Calculated properties

MACE-MPA-0 (machine-learned potential) gives Nb7Pt in P4/mmm (remark: without LO-TO splitting) a top zone-centre optical mode of 216 cm-1.

DFT-HSE06 gives tetragonal CaIrGe3 in I4mm, no. 107 (remark: doubtful: it includes the strain energy of another functional's geometry) a formation energy of -0.5 eV/atom.

HSE06+D3(BJ) gives triclinic Nb2O2I3Br in P1, no. 1 a bulk modulus K of 36 GPa.

DFT-PBEsol predicts that rhombohedral Na8SF6 in R-3, no. 148 (on the lattice of Ag8SF6) has a lowest zone-centre optic mode frequency (negative when imaginary) of 23.91 cm-1.

DFT-r2SCAN gives half-Heusler TiIrSb (-2.4% uniaxial strain along [110]) a calculated E_g^dir of 1.826 eV. As measured, unstrained TiIrSb (F-43m) has a smallest direct gap of 2.4 eV (powder, diffuse reflectance).

MACE-MPA-0 (machine-learned potential) gives LaPtZn2 in R3m a lowest zone-centre optic mode frequency (negative when imaginary) of 56.05 cm-1.

DFT-r2SCAN predicts that monoclinic Fr2CuAgSO3 in Cm, no. 8 (remark: doubtful) has an electron effective mass m* of 1.16 m_e.

DFT-PBEsol predicts that monoclinic Sr4AsSe2I in P2/m, no. 10 has a bulk modulus K of 39 GPa.

DFT-HSE06 gives rhombohedral KYIn2Br6 in R3, no. 146 a calculated band gap of 4.2 eV.

DFT-r2SCAN gives SnB2O3F2 in P31m a mean electronic dielectric constant ε_∞ of 3.322, an orientationally averaged refractive index in the long-wavelength limit of 1.823 and a linear birefringence (e-ray index minus o-ray index) of -0.027.

SCAN predicts that TiVMoCo in F-43m has a volume of 13 Å³ per atom.

rev-vdW-DF2 predicts that orthorhombic BaSrMgAs2 in Cmc21, no. 36 has a calculated band gap of 1.0 eV.

SevenNet-l3i5 (machine-learned potential) gives tetragonal perovskite potassium metaniobate (+2% uniaxial strain along [001], other dimensions held) a lowest zone-centre optic mode frequency (negative when imaginary) of -111.6 cm-1.

DFT-HSE06 predicts that trigonal RbLiTeF6 in P312, no. 149 has an electron effective mass m* of 1.17 m_e.

DFT-r2SCAN gives V6PtGa in Pm-3 a crystallographic density D_x of 8.736 g/cm³, a mean NN distance of 2.440 Å, a unit-cell parameter a of 4.769 Å and an average distance from the V site to its 14 nearest neighbors of 2.771 Å.

DFT-HSE06 gives V10InGa in C2/m (-1% biaxial strain in the (100) plane) a volume of 14 Å³ per atom.